Calculated properties

| crystal | space group | measured | theory | remark | result |
|---|---|---|---|---|---|
| tetragonal ordered NiHf0.5Zr0.5S3 | No. 109 | - | r2SCAN+rVV10 | - | maximum atomic magnetic moment μ_max 1.29 μB; magnetization 0.00 T; ferromagnetic stabilization energy relative to the lowest competing magnetic order -63 meV per magnetic atom |
| Fe3CoB3 | Pmc21 | - | r2SCAN | the magnetic order is undecided | maximum atomic magnetic moment μ_max 2.67 μB; magnetization 1.45 T; unsigned degree of spin polarisation at E_F 31 %; ferromagnetic stabilization energy relative to the lowest competing magnetic order 0.0 meV per magnetic atom |
| monoclinic Zn2MnHf | No. 11 | - | r2SCAN | - | maximum atomic magnetic moment μ_max 3.30 μB; magnetization 0.00 T; unsigned degree of spin polarisation at E_F 0.00 % |
| Cr2Au2C | P-3m1 | - | r2SCAN | - | maximum atomic magnetic moment μ_max 2.18 μB; magnetization 0.00 T; unsigned degree of spin polarisation at E_F 0.00 %; ferromagnetic stabilization energy relative to the lowest competing magnetic order -228.6 meV per magnetic atom |
| tetragonal MoBa3O5 | No. 140 | - | r2SCAN | - | maximum atomic magnetic moment μ_max 0.82 μB; magnetization 0.00 T; ferromagnetic stabilization energy relative to the lowest competing magnetic order -3 meV per magnetic atom |
| triclinic Al2FeZnTe6 | No. 2 | - | r2SCAN+rVV10 | the magnetic order is undecided | maximum atomic magnetic moment μ_max 2.84 μB; magnetization 0.01 T; unsigned degree of spin polarisation at E_F 0.00 %; ferromagnetic stabilization energy relative to the lowest competing magnetic order -4 meV per magnetic atom |
| orthorhombic sodium ferrite (NaFeO2) | No. 43 | NaFeO2 (R-3m): saturation moment per atom 1.25 μB (in a saturating field, pulsed-field magnetization to 25 T); NaFeO2 (β, Pna21): ordered moment 4.2 μB (for Fe, 290 K) | HSE06 | - | maximum atomic magnetic moment μ_max 3.69 μB; magnetization 0.00 T; ferromagnetic stabilization energy relative to the lowest competing magnetic order -334 meV per magnetic atom |
| tetragonal OsNi2O4 | No. 141 | - | r2SCAN+U | - | maximum atomic magnetic moment μ_max 1.73 μB; magnetization 0.00 T |
| orthorhombic Ti7Ge | No. 59 | - | r2SCAN | the magnetic order is undecided | maximum atomic magnetic moment μ_max 0.62 μB; magnetization 0.00 T; unsigned degree of spin polarisation at E_F 0.00 % |
| orthorhombic NiFeNbAs | No. 25 | - | r2SCAN+rVV10 | the magnetic order is undecided | maximum atomic magnetic moment μ_max 2.92 μB; magnetization 0.64 T; unsigned degree of spin polarisation at E_F 23 %; ferromagnetic stabilization energy relative to the lowest competing magnetic order 0.0 meV per magnetic atom |
| Cu5InO4 | P-1 | - | r2SCAN | the magnetic order is undecided | maximum atomic magnetic moment μ_max 0.06 μB; magnetization 0.00 T; unsigned degree of spin polarisation at E_F 52 % |
| Fe3CoRh2 | P-3m1 | - | r2SCAN+rVV10 | - | maximum atomic magnetic moment μ_max 3.32 μB; magnetization 2.08 T; unsigned degree of spin polarisation at E_F 61 %; ferromagnetic stabilization energy relative to the lowest competing magnetic order 142 meV per magnetic atom |